Calculated properties

We ran the study of adsorption in BEEF-vdW (on RPBE's structures) on the (13-1) surface of Ti8P9 (C2/m) and found that its σ(E_ads) of CO from the BEEF-vdW ensemble is 0.13 eV.
We ran r2SCAN+U+rVV10 on Ni(NO3)2 (R-3) and found that its crystal density is 3.25 g/cm3 and its energy above the convex hull of competing phases is 9 meV atom⁻¹.
We ran r2SCAN+rVV10 on La5Ag2Sb (I4/mcm) and found that its formation enthalpy is -0.49 eV per atom.
When the (100) facet of PdSn₂ (No. 64) is calculated with the study of adsorption in HSE06 (starting from r2SCAN's structures), the hydrogen adsorption energy calculated with the HSE06 hybrid functional is 0.21 eV, the ΔE_ads(CO) at the HSE06 level is -0.92 eV and the ΔE_ads(H) − ΔE_ads(CO) (HSE06) is 1.13 eV.
We ran r2SCAN+U on a neutral oxygen monovacancy (VO) in MgAl₂TiO₆ (No. 146) and found that its total magnetic moment change ΔM upon vacancy formation is 2 Bohr magnetons.
We ran r²SCAN on NaCaIr2O6 (Pmmn) and found that its crystal density is 8.01 g/cm3, its energy above the convex hull of competing phases is 22 meV atom⁻¹, its E_coh per atom is 4.99 eV per atom and its DOS(E_F) is 0.33 per eV per atom.
When γ-Ca₂SiO₄ (No. 62) is calculated with r²SCAN, the bulk modulus K is 99 GPa. As measured, Ca2SiO4 (P21/c) has a bulk modulus of 103 GPa (powder).
We ran r²SCAN on NaVN₂ (No. 155) and found that its bulk modulus K is 79 GPa.
When the (111) facet of bixbyite Sc₂O₃ (slab: large) is calculated with the study of adsorption in HSE06+D4 (starting from r2SCAN's structures), the OH adsorption energy (HSE06+D4) is 1.17 eV.
We ran G0W0 with spin-orbit coupling on BaVO₃Br (No. 62) and found that its calculated band-gap energy is 4.85 eV.
When Li₄Bi₃SbSe₈ (No. 166) is calculated with r2SCAN+rVV10, the crystal density is 6.18 g/cm3, the energy above the convex hull of competing phases is 3 meV atom⁻¹ and the E_coh per atom is 3.20 eV per atom.
We ran r²SCAN on Fe₄NiGa (No. 12) and found that its bulk modulus K is 161 GPa.
When Al₂SbAs (No. 31) is calculated with HSE, the calculated band-gap energy is 1.40 eV.
We ran r²SCAN on Ti₄Ni₂N (No. 227) and found that its formation enthalpy is -0.89 eV per atom.
When an interstitial nitrogen atom (Nᵢ) in Ca₄₇Sc₂Al₁₇ (No. 1) is calculated with r²SCAN, the N–host binding energy for a single guest atom is 3.82 eV, the relaxation volume Ω_rel of an interstitial nitrogen atom is -4.6 Å³ and the change in total magnetic moment of the cell on adding one N atom is 4.85 Bohr magnetons.
We ran r2SCAN+rVV10 on Y₂S₃ (No. 62) and found that its shear modulus is 43 GPa and its Young's modulus (Y) is 110 GPa.
When Cu₄Al₄TeS₇ (No. 6) is calculated with a fit to the RPA's screening (on r2SCAN's bands), the screening parameter μ is 1.27 Å⁻¹.
When the (010) facet of Sr₄Zr₂TiO₈Se₂ (No. 7) is calculated with r²SCAN, the γ_surf is 0.80 J m-2.
We ran r²SCAN on Mn₅Ge₃B (No. 193) and found that its formation enthalpy is -0.18 eV per atom.
When TiW₂N₄ (No. 51) is calculated with r²SCAN, the crystal density is 10.72 g/cm3, the E_coh per atom is 6.68 eV per atom and the DOS(E_F) is 0.085 per eV per atom.
We ran r²SCAN on ZnBe3Te4 (P63mc) and found that its high-frequency dielectric constant ε_∞ (r2SCAN) is 7.06.
When NaBiSe2 (P41212) is calculated with r²SCAN, the crystal density is 5.93 g/cm3 and the energy above the convex hull of competing phases is 27 meV atom⁻¹. In experiments on NaBiSe2 (NaCl type, disordered cations, Fm-3m), the density is 6.4 g/cm³ (powder, pycnometer).
When YBi₃O₆ (No. 2) is calculated with r2SCAN+U, the bulk modulus K is 36 GPa.
When Mg₃(PO₄)₂ (No. 14) is calculated with HSEsol, the calculated smallest valence-to-conduction band separation at the same k-point is 6.61 eV, the crystal density is 3.06 g/cm3 and the energy above the convex hull of competing phases is 34 meV atom⁻¹. As measured, Mg3(PO4)2 (farringtonite, P21/c) has a density of 2.74 g/cm³ (measured specific gravity).
When SrGeTe₂ (No. 166) is calculated with r²SCAN, the crystal density is 5.32 g/cm3, the energy above the convex hull of competing phases is 133 meV atom⁻¹ and the E_coh per atom is 3.47 eV per atom.
When CuInTiS₃ (No. 63) is calculated with HSE, the calculated band-gap energy is 0.16 eV.
When Na3Lu5Ag2O10 (R-3m) is calculated with HSE, the calculated band-gap energy is 4.05 eV.
We ran r²SCAN on Li2Hf4Sb4ON (P2/m) and found that its average volume per atom is 19.3 Å³ per atom.
When TiTa₂Sb (No. 129) is calculated with r²SCAN, the crystal density is 10.83 g/cm3, the energy above the convex hull of competing phases is 157 meV atom⁻¹, the E_coh per atom is 5.94 eV per atom and the DOS(E_F) is 0.91 per eV per atom.
When Na₄RuIr₃Ge₄ (No. 6) is calculated with r²SCAN, the formation enthalpy is -0.27 eV per atom.
When SnV₂O₄ (No. 1) is calculated with r²SCAN, the calculated band-gap energy is 0.55 eV.
We ran PBEsol ΔSCF, scaled to measurement on LaYO₃ (No. 148) (site: La1) and found that its predicted lowest Ce³⁺ 4f → 5d excitation energy is 2.10 eV.